At the r²SCAN level, monoclinic Ga2NAs (Cm) (biaxial ε_∥ = -0.5%, (001) plane) shows a longest Ga bond length in the first coordination shell of 2.384 Å and a strain component in the direction normal to (001) of 0.407 %.

According to GGA-PBEsol, rhombohedral Li8GeO6 (R-3) (biaxial ε_∥ = -0.8%, (0001) plane) has a volume per atom of 7.9 Å^3/atom. As measured, unstrained Li8GeO6 (P63cm) has a volume of 9.37 Å³/atom (diffraction).